Q: What does DFT-LDA give for ZnTe in P6422 (remark: without LO-TO splitting)?
A: The highest zone-center phonon frequency is 217 cm⁻¹.
As measured, ZnTe (zinc blende, F-43m) has a highest zone-centre phonon of 177 cm⁻¹ (single crystal, 300 K, off-resonance Raman).

Q: What does PBE+D3(BJ) give for Mo2WNbSe8 in Pmm2, #25?
A: The lattice constant a is 3.314 Å, the lattice constant b is 12.58 Å, the lattice constant c is 5.744 Å, the density is 7.630 g/cm³, the mean distance to the nearest neighbour is 2.537 Å and the shortest distance from W to its first shell of neighbours is 2.533 Å.

Q: What does DFT (PBEsol) give for a sheet of HfS2 (remark: without LO-TO splitting)?
A: The highest zone-center phonon frequency is 324 cm⁻¹.

Task: estimate the rSCAN result for CuRuTaTi in P4mm, #99.
Answer: calculated band gap 0.00 eV

Task: estimate the PET-OMat-S (machine-learned potential) result for NbScGe2 in Pmn2_1, #31.
Answer: lowest optical phonon at the zone centre (negative if imaginary) 87.67 cm⁻¹

Q: What does PET-OMAD-S (machine-learned potential) give for MoRe3O12 in P4/mmm, #123?
A: The bulk modulus is 239 GPa.

Q: What does PBE+D3(BJ) give for GeF2 in Pnma, #62 ((010) plane strained biaxially by +1.5%)?
A: The volume is 16.8 Å³ per atom.
As measured, unstrained GeF2 (P212121) has a volume of 16.73 Å³/atom (diffraction).

Q: What does DFT (PBEsol) give for HgCu2Br4 in I-42m, #121?
A: The elastic constant C44 is 6.70 GPa, the Poisson's ratio (Hill average) is 0.342, the longitudinal speed of sound in a polycrystal is 2.176 km/s, the transverse speed of sound in a polycrystal is 1.066 km/s and the elastic Debye temperature is 119.4 K.

Task: estimate the PET-OMat-S (machine-learned potential) result for Cd2Pd2Y3Li in R-3m, #166.
Answer: elastic constant C44 19.58 GPa

Task: estimate the DFT (PBEsol) result for V2Nd2O7 in Fd-3m, #227 ((001) plane strained biaxially by +1.5%).
Answer: density of states within about 0.4 eV of the Fermi level 1.307 states/eV per atom, spin polarisation near the Fermi level 99.01 %, largest spin moment on one atom 2.860 μB and mean in-plane stress, positive in tension 4.766 GPa

Task: estimate the DFT (PBEsol) result for ordered Nb0.5Ta0.5Si in P4/mmm, #123.
Answer: formation energy -0.17 eV per atom

Q: What does PET-OMAD-S (machine-learned potential) give for In2PSb in R3m?
A: The volume is 29.8 Å³ per atom.

Q: What does DFT-LDA give for V2HfWO8 in Cmmm, #65 (spin-paired calculation)?
A: The density of states within about 0.4 eV of the Fermi level is 0.703 states/eV per atom and the energy relative to the ferromagnetic start is 83.80 meV per V atom.

Q: What does PET-OMat-S (machine-learned potential) give for RuRhNiAl in F-43m?
A: The longitudinal speed of sound in a polycrystal is 5.838 km/s, the transverse speed of sound in a polycrystal is 2.995 km/s and the elastic Debye temperature is 423.6 K.

Task: estimate the revPBE result for Ga3ScO6 in Cm, #8 (remark: doubtful: it includes the strain energy of another functional's geometry).
Answer: formation energy -2.03 eV per atom

Q: What does WC give for ordered Mg0.25Cd0.25Zn0.5Te in P3m1, #156?
A: The mean electron effective mass is 0.09 electron masses.